DFT results

PdPb2 (No. 140)
functional: PET-OMat-S (machine-learned potential)
volume: 24.5 Å^3/atom
experiment: volume = 22.95 Å³/atom (diffraction)

ordered TlInI0.5Cl0.5Br (No. 99), uniaxially strained by -2.4% along [110]
functional: DFT-PBE
strain energy per atom: 1.431 meV/atom
uniaxial normal stress (compression negative): -0.540 GPa

ordered LiTa0.5Nb0.5O3 (No. 148)
functional: PBE0@PBE
theoretical bandgap energy: 5.50 eV

TaVS5 (No. 12)
functional: DFT-PBE
enthalpy of formation: -0.63 eV per atom

GeSiCSn (Cm)
functional: DFT-PBEsol
enthalpy of formation: 0.36 eV per atom

Fe2CoPt (No. 38)
functional: AM05
mean density of states in a window of roughly ±0.4 eV centred on EF: 1.050 states/eV per atom
spin polarization near the Fermi level: -52.07 %
maximum site-projected spin moment: 2.791 μB

wurtzite cadmium selenide
functional: PET-OMAD-S (machine-learned potential)
volume: 28.2 Å^3/atom
experiment: volume = 28.05 Å³/atom (diffraction)

Hg7S6Se (R3m)
functional: DFT-PBE
volume: 27.5 Å^3/atom